DFT results

Cd substituting for In in MgHf4InC2 [P-6m2] (1 in 4) was studied in r2SCAN, where its DOS within ~0.4 eV of EF equals 0.464 states/eV per atom. Within PBEsol, CrIr2Pd(10-10) [R-3m, no. 166] (7.7 Å thick film) is found to have a surface formation energy of 2.87 J/m^2. Within r²SCAN+D4+SOC, a neutral vacancy on the P sublattice (site 1 of 4) in InGa3P3As [Cm, no. 8] (32 atoms/cell) is found to have a calculated widest DOS gap near the Fermi level EF of 0.818 eV and a calculated energy of the lowest unoccupied state relative to the highest occupied state of 0.000 eV. Within r2SCAN, an Ag dopant on a Sr site in Sr3ScRhO6 [R-3c, no. 167] (1-in-12 replacement) is found to have a unit-cell parameter a of 9.683 angstrom, a unit cell dimension c of 11.00 angstrom, a ⟨d⟩ from the doped site to its 8 NNs of 2.686 angstrom and a relative change in volume per atom of -0.153 %. VTaNbC3 [P3m1] was studied in HSE06, where its DOS within ~0.4 eV of EF equals 0.309 states/eV per atom, its shear modulus (VRH average) equals 234.7 GPa, its Hill Young's modulus EH equals 571.3 GPa, its second-order elastic constant C11 equals 637.2 GPa, its second-order elastic constant C12 equals 175.0 GPa and its second-order elastic constant C13 equals 198.8 GPa. Within HSE06, a neutral interstitial Li atom in Sc2AsSb [P63/mmc, no. 194] (32-atom host supercell, chemical potentials taken from the elemental phases) (remark: doubtful: it includes the strain energy of another functional's geometry) is found to have a formation energy of -0.20 eV. Within PBEsol+DMFT, a neutral B-on-Al antisite in Fe6Al2B [P-62m, no. 189] (27 atoms/cell) is found to have a maximum long-time d-shell magnetic moment in the paramagnetic phase of 1.789 μB and a maximum equal-time d-shell moment of 2.297 μB. V5MnRu4(110) [P4/mmm, no. 123] (8.3 Å thick film) was studied in r2SCAN, where its DOS within ~0.2 eV of EF equals 0.859 states/eV per atom. Within PBEsol+DMFT, Hf3Rh2In3 [P-62m, no. 189] is found to have a calculated VBM–CBM gap of 0.00 eV. Sc4RhNi2(0001) [R-3m, no. 166] (21.6 Å thick film) was studied in HSE06 (remark: doubtful: it includes the strain energy of another functional's geometry), where its surface formation energy equals 1.02 J/m^2. Within PBEsol, the (100) surface of LaIrSn3 [I4mm] (4.8 Å film) is found to have a surface formation energy of 0.87 J/m^2. Within HSE12, Ba2PoMnO6(110) [Fm-3m, no. 225] (5.8 Å thick film) (remark: not the ground state; doubtful: it includes the strain energy of another functional's geometry) is found to have a surface formation energy of 0.79 J/m^2. Within r2SCAN, a Ta dopant on a Zr site in ZrIrPdAl [F-43m, no. 216] (1-in-8 replacement) is found to have a DOS within ~0.4 eV of EF of 0.555 states/eV per atom. A neutral vacancy on the Na sublattice (site 2 of 2) in Na3InCl6 [P-31c, no. 163] (40 atoms/cell) was studied in r2SCAN, where its total spin moment per cell equals 1 μB and its maximum local spin moment equals 0.081 μB. Pt2Au2Cu3(001) [P-1, no. 2] (12.3 Å thick film) was studied in r2SCAN, where its surface formation energy equals 1.59 J/m^2. A Mn dopant on a Pt site in VPt3 [Pm-3m, no. 221] (1-in-24 replacement) was studied in r2SCAN (remark: doubtful: the run may have ended in a false, metastable or unconverged electronic or spin state), where its unit-cell parameter a equals 3.901 angstrom, its ⟨d⟩ from the doped site to its 12 NNs equals 2.753 angstrom and its relative change in volume per atom equals 0.153 %. Within r2SCAN, a neutral Pd-on-Ga antisite (6-fold site) in ScPdGa4 [P21/m, no. 11] (24 atoms/cell) is found to have a DOS within ~0.4 eV of EF of 0.317 states/eV per atom. LaFeCN [P4/nmm, no. 129] was studied in r²SCAN+rVV10, where its enthalpy of formation equals -0.57 eV per atom. Within WC, the (100) surface of PbTi2O5 [Pmmn] (3.7 Å film) is found to have an IP of 6.12 eV. Within PET-OMat-S (machine-learned potential), Hf2Ta2V3C7 [R-3m, no. 166] is found to have a second-order elastic constant C44 of 190.0 GPa and a VRH Poisson's ratio of 0.230. rock-salt SnSe [Fm-3m] was studied in AM05 (remark: doubtful: the k-points may have missed a band edge, or a crossing of bands), where its calculated energy of the lowest unoccupied state relative to the highest occupied state equals 0.132 eV. The (110) surface of Mg2Zn3Ga4 [Fmmm] (4.4 Å film) was studied in r2SCAN (remark: doubtful: the cells may differ in a second way, such as a distortion that only some of them made, so their differences needn't come from the stated change), where its surface formation energy equals 0.71 J/m^2. A neutral Ta vacancy (site 2 of 3) in Hf2Ta3VC6 [P3m1] (48-atom cell) was studied in HSE06, where its DOS within ~0.4 eV of EF equals 0.198 states/eV per atom. InGa5Al2N8 [P-4m2, no. 115] was studied in TM, where its calculated widest DOS gap near the Fermi level EF equals 1.864 eV and its calculated energy of the lowest unoccupied state relative to the highest occupied state equals 1.864 eV. Experimentally, Fe2TeO6 (P42/mnm) has a = 4.606, c = 9.092 Å (diffraction). trirutile iron tellurate was studied in r2SCAN, where its unit-cell parameter a equals 4.627 angstrom and its unit cell dimension c equals 9.094 angstrom. Within r2SCAN, a neutral vacancy on the Pd sublattice (site 6 of 7) in Pt3Pd13 [Amm2, no. 38] (32 atoms/cell) is found to have a DOS within ~0.4 eV of EF of 1.555 states/eV per atom. Within TM, iron(II,III) sulfide (Fe3S4) [C2/m, no. 12] (remark: doubtful: it includes the strain energy of another functional's geometry) is found to have an enthalpy of formation of -0.51 eV per atom. Sc2Mn2CoAl [C2/m, no. 12] was studied in PET-OMat-S (machine-learned potential), where its polycrystalline shear wave velocity equals 3.298 km/s and its ΘD (elastic) equals 444.3 K. CoWP2(11-20) [P63/mmc, no. 194] (6.5 Å thick film) was studied in LDA, where its work function Φ equals 5.06 eV. Within BEEF-vdW, α-rubidium telluride [Pnma, no. 62] (remark: doubtful: it includes the strain energy of another functional's geometry) is found to have an enthalpy of formation of -1.03 eV per atom. Within HSE06, a vanadium dopant on a S site (4-fold site) in magnesium pyrosulfate (MgS2O7) [P-1, no. 2] (1-in-8 replacement) is found to have an energy of substitution of -1.25 eV. potassium plumbite (K2PbO2) [P-1, no. 2] was studied in GW (G₀W₀@r²SCAN), where its calculated widest DOS gap near the Fermi level EF equals 3.228 eV and its calculated energy of the lowest unoccupied state relative to the highest occupied state equals 3.228 eV.